DFT results

La4O4Se3 (space group Amm2, orthorhombic) by DD-r2SCANH with spin-orbit coupling -> computed band gap 2.42 eV; vs observed: band gap = 1.9 eV (powder, diffuse reflectance)